DFT results

With RPBE, we obtain for a (112)-oriented surface of CuAu-I GaAlAs2 an E_ads(N) from RPBE of 0.90 eV.

With DFT (r2SCAN), we obtain for a (010)-oriented surface of orthorhombic perovskite strontium hafnium oxide [Pnma] a γ_surf of 1.32 J/m².

Calculations on CaTa2O4 [Pmm2] with an optimally tuned hybrid with spin-orbit coupling yield a theoretical energy band gap of 2.04 eV.

With DFT (r2SCAN), we obtain for a (001)-oriented surface of Sc4Zr9S24 [C2/m] a γ_surf of 0.18 J/m².

Calculations on Ni8Rh4SnSb8Te7 [P3m1] (ISPIN = 1) with DFT (r2SCAN) yield a density ρ of 8.13 g/cc, a cohesive energy of 3.82 eV per atom and a total DOS at the Fermi energy of 0.379 per eV per atom.

With r²SCAN+rVV10, we obtain for MoTe2O7 [Pmn21] a cell volume per atom of 15.4 Å³ per atom. In the lab, MoTe2O7 (P21/c) shows a volume of 14.65 Å³/atom (diffraction).

With hybrid DFT (HSE06), we obtain for In5RhTe3O18 [C2] a theoretical energy band gap of 2.25 eV.

Calculations on Nd2Ni2S [R-3m] with DFT (r2SCAN) yield a density ρ of 6.93 g/cc, a formation energy with respect to competing phases of -3 meV/atom and a total DOS at the Fermi energy of 0.48 per eV per atom.

Calculations on FeCoB8 [P2/m] with DFT (r2SCAN) yield a formation energy with respect to competing phases of 50 meV/atom.

With r²SCAN+rVV10, we obtain for Ca3Pb4Se7 [R3] an enthalpy of formation of -1.37 eV per atom.

With r²SCAN+rVV10, we obtain for K2Ca5S2 [P-3m1] an enthalpy of formation of -1.01 eV per atom.

With the study of a defect (r²SCAN, against HSE06's band edges), we obtain for interstitial H in beta-gallium sesquioxide a ΔEf of the defect at midgap under optimal growth conditions for its formation of -0.09 eV.